Compound	Symmetry	Case	measured	Theory	Result
tetragonal Fe2 P2 Sr1	I4/mmm	-	-	r2SCAN+rVV10	maximum local moment m_max 2.37 Bohr magnetons; saturation magnetization 0.00 T; absolute DOS spin polarization at EF 0.0 %; energetic preference for ferromagnetism over the lowest-lying alternative ordering -147 meV per magnetic atom
ZnWO4	P2/c	-	density 7.872 g/cm³ (wolframite, 298 K, X-ray diffraction)	r2SCAN+rVV10	ρ 8.00 g/cm3; E_compound − E_competing phases -74 meV atom⁻¹; crystal binding energy relative to isolated atoms 5.76 eV per atom
rhombohedral Nb1 O3 Sc1	R32	-	-	r2SCAN	mean atomic volume 12 Å³ per atom
orthorhombic Al1 Lu2 Ni2	Immm	-	-	r2SCAN	total magnetic moment per atom 0.0 μB per atom
LiCaBe2Si2	P-3m1	-	-	r2SCAN	E_f -0.2 eV per atom
hexagonal Al2 Mo1	P6_222	-	-	r2SCAN	total magnetic moment per atom 0.0 μB per atom
hexagonal K2 Li1 P1	P6_3/mmc	-	-	LAK	E_f -0.5 eV per atom
orthorhombic As6 Fe2 Os1	Pnnm	element: Fe	-	r2SCAN+U+V	mean r2SCAN linear-response U 7.49 eV; average metal–ligand intersite Hubbard V from linear response (r2SCAN) 0.47 eV
triclinic F4 O1 W1	P-1	-	F4 O1 W1 (C2/m): formation enthalpy -1500 kJ/mol (alkaline hydrolysis calorimetry)	r2SCAN+D4	E_f -2.7 eV per atom
rhombohedral Cr7 O12 W1	R-3	-	-	r2SCAN+U	mean atomic volume 10 Å³ per atom
CsAl(SO4)2	P-3	-	-	G₀W₀@r2SCAN	minimum direct gap from r²SCAN-based G₀W₀ 9.65 eV; lowest direct bandgap relative to the fundamental bandgap (one-shot GW from r2SCAN) 0.13 eV
orthorhombic K1 Mg1 Na1 Te2	Ima2	-	-	PBE	E_f -1.0 eV per atom
cubic PbHfO3	Pm-3m	-	-	r2SCAN with spin-orbit coupling	VB-edge spin splitting Δv from r2SCAN 0.000 meV; r2SCAN-calculated Rashba SOC parameter α of the VB edge 0.00 eV Å; CBM spin splitting (r2SCAN) 0.000 meV; r²SCAN conduction-band-edge Rashba constant 0.00 eV Å; valence-band-edge valley splitting calculated with r²SCAN 0.000 meV
monoclinic Sr(OH)F·H2O	Cm	-	-	r2SCAN+rVV10	total magnetic moment per atom 0.0 μB per atom
orthorhombic Mg1 Mn1 S2	Pbcn	-	-	r2SCAN	ρ 3.40 g/cm3; E_compound − E_competing phases 49 meV atom⁻¹; crystal binding energy relative to isolated atoms 4.06 eV per atom
VWC2	P63/mmc	-	-	PBE	ρ 11.04 g/cm3; E_compound − E_competing phases 162 meV atom⁻¹; crystal binding energy relative to isolated atoms 7.55 eV per atom; N(EF) 0.48 per eV per atom
monoclinic ordered Cs0.2Rb0.8F	C2/m	-	-	r2SCAN	mean atomic volume 26 Å³ per atom
orthorhombic Te1 Zn1	Cmcm	-	-	r2SCAN+rVV10	total magnetic moment per atom 0.0 μB per atom
orthorhombic B1 F8 Nb1	Imm2	-	-	r2SCAN	total magnetic moment per atom 0.0 μB per atom
tetragonal Co1 Cu1 Fe1 S4 Tl2	P4_222	-	-	HSE06+D3	maximum local moment m_max 3.68 Bohr magnetons; saturation magnetization 0.00 T; energetic preference for ferromagnetism over the lowest-lying alternative ordering -187 meV per magnetic atom
hexagonal Al1 Li1 O2	P6_3mc	-	Al1 Li1 O2 (P41212): volume 10.43 Å³/atom (345 K, diffraction)	r2SCAN0	mean atomic volume 8 Å³ per atom
Mn4AsBr5	I-4	-	-	r2SCAN+U+rVV10	E_f -0.9 eV per atom
rhombohedral Cl2 Ge2 O3	R-3	-	-	r2SCAN+rVV10	E_f -1.5 eV per atom
hexagonal Al3 La1 Pt2	P6/mmm	-	-	PBE	mean atomic volume 19 Å³ per atom